Computed values

[r2SCAN+U] Ni3CuNa4O8 (C2/m): volume = 9.9 Å³/atom
[r2SCAN+rVV10] InLiI2 (I4/mcm): volume = 32.2 Å³/atom
[optB86b-vdW] Ca3PdBr4 (P-3m1): volume = 30.1 Å³/atom
[r2SCAN meta-GGA] B4CO4 (Cc): volume = 6.7 Å³/atom
[r2SCAN meta-GGA] Be2Fe7 (R-3): volume = 10.8 Å³/atom
[r2SCAN meta-GGA] LiYbSn (P-6m2), no spin: volume = 24.0 Å³/atom
[r2SCANh] LiBO2 (Cmc21): volume = 9.4 Å³/atom; vs measured: LiBO2 (P21/c): volume = 9.26 Å³/atom (diffraction)
[r2SCAN+rVV10] ordered K1.5Na0.5PdAs2 (Pmmn): volume = 25.7 Å³/atom
[r2SCAN meta-GGA] OsNiTi2 (Fm-3m): volume = 14.1 Å³/atom
[r2SCAN meta-GGA] Cd3LiRbS4 (Cm): volume = 25.0 Å³/atom
[r2SCAN meta-GGA] Mn2B (P-62m): volume = 9.6 Å³/atom; vs measured: Mn2B (I4/mcm): volume = 9.29 Å³/atom (diffraction)
[r2SCAN meta-GGA] TaSnMg3N5 (C2/m): volume = 10.8 Å³/atom
[r2SCAN meta-GGA] CoMnC2O6 (P21/c): volume = 9.7 Å³/atom
[r2SCAN+U] orthorhombic AlFeO3: volume = 9.9 Å³/atom; vs measured: volume = 9.85 Å³/atom (298 K, diffraction)
[r2SCAN meta-GGA] TiTa2Ni2C3 (I4/mmm): volume = 11.0 Å³/atom
[r2SCAN meta-GGA] Cd2TlCsBr6 (P1), NM calculation: volume = 34.7 Å³/atom